DFT results

TiCr2Ge6 (C222), -4.5% biaxial strain in the (001) plane by GGA-PBE (remark: doubtful) => D(E) averaged from about 0.2 eV below to about 0.2 eV above E_F 0.333 states/eV per atom, spin polarisation of the electronic states near the Fermi level -38.38 %
trinickel aluminide (P4/mmm), at the lattice parameters of Cu₃Al by GGA-PBEsol => D(E) averaged from about 0.2 eV below to about 0.2 eV above E_F 0.957 states/eV per atom, mean carrier speed at the Fermi energy 2.247 10⁵ m/s, spin polarisation of the electronic states near the Fermi level -47.73 %, highest spin moment of any atom 0.260 μ_B; vs measured: unstrained Ni3Al (cubic Cu3Au type (L1_2), Pm-3m): ordered moment = 0.075 μB (for Ni, magnetisation)
C54 titanium disilicide, +0.75% strain applied along the [100] axis by r²SCAN => D(E) averaged from about 0.2 eV below to about 0.2 eV above E_F 0.349 states/eV per atom
A15 OsMo₃ (Pm3̄n), -2.4% equibiaxial strain in (001) by GGA-PBE => D(E) averaged from about 0.2 eV below to about 0.2 eV above E_F 0.965 states/eV per atom
Nb₂Ta₂AsP₃ (C2), -2% strain applied along the [100] axis by r²SCAN (remark: doubtful) => D(E) averaged from about 0.2 eV below to about 0.2 eV above E_F 0.095 states/eV per atom
Sc3PbC (Pm-3m), -0.75% biaxial strain in the (001) plane by GGA-PBE => D(E) averaged from about 0.2 eV below to about 0.2 eV above E_F 0.519 states/eV per atom, energy relative to the unstrained structure 1.619 meV atom⁻¹, mean in-plane stress σ_∥ (positive = tensile) -1.816 GPa
Zn₃CSe (Pmmm) by GGA-PBEsol => D(E) averaged from about 0.2 eV below to about 0.2 eV above E_F 0.148 states/eV per atom
lithium monoarsenide (P6₃/mmc) by GGA-PBE (remark: doubtful) => D(E) averaged from about 0.2 eV below to about 0.2 eV above E_F 0.395 states/eV per atom
RhRu₂ (Cmcm) by GGA-PBE => D(E) averaged from about 0.2 eV below to about 0.2 eV above E_F 0.831 states/eV per atom
HfCrN (Cmmm) by GGA-PBEsol => D(E) averaged from about 0.2 eV below to about 0.2 eV above E_F 0.787 states/eV per atom, spin polarisation of the electronic states near the Fermi level 12.06 %, highest spin moment of any atom 0.818 μ_B
CoFe (Amm2), -2.4% biaxial strain in the (100) plane by GGA-PBEsol => D(E) averaged from about 0.2 eV below to about 0.2 eV above E_F 0.955 states/eV per atom, spin polarisation of the electronic states near the Fermi level -55.27 %, highest spin moment of any atom 2.543 μ_B, mean in-plane stress σ_∥ (positive = tensile) -11.36 GPa; vs measured: unstrained CoFe (Pm-3m): ordered moment = 2.9 μB (for Fe, ordered alloy, neutron diffraction and magnetometer)
RhMn (Pm3̄m), +2% equibiaxial strain in (001) by GGA-PBEsol => D(E) averaged from about 0.2 eV below to about 0.2 eV above E_F 0.819 states/eV per atom, spin polarisation of the electronic states near the Fermi level 77.37 %, highest spin moment of any atom 3.416 μ_B, energy relative to the unstrained structure 8.282 meV atom⁻¹, mean in-plane stress σ_∥ (positive = tensile) 4.942 GPa; vs measured: unstrained RhMn (tetragonal CuAu (L1_0) type, P4/mmm): ordered moment = 2.3 μB (for Mn, 77 K, neutron diffraction)
CdGe₂SiTe₅ (P3m1), -0.8% equibiaxial strain in (0001) by r²SCAN+rVV10 => D(E) averaged from about 0.2 eV below to about 0.2 eV above E_F 0.530 states/eV per atom
B1 columbium carbide by GGA-PBE => D(E) averaged from about 0.2 eV below to about 0.2 eV above E_F 0.371 states/eV per atom, mean carrier speed at the Fermi energy 8.021 10⁵ m/s
costibite CoSbS (Pmn21), -1% biaxial strain in the (100) plane by GGA-PBEsol (remark: doubtful) => D(E) averaged from about 0.2 eV below to about 0.2 eV above E_F 0.141 states/eV per atom
Fe₂MnSi (Fm3̄m) by r²SCAN => D(E) averaged from about 0.2 eV below to about 0.2 eV above E_F 0.907 states/eV per atom, mean carrier speed at the Fermi energy 1.544 10⁵ m/s, spin polarisation of the electronic states near the Fermi level 99.44 %, highest spin moment of any atom 2.838 μ_B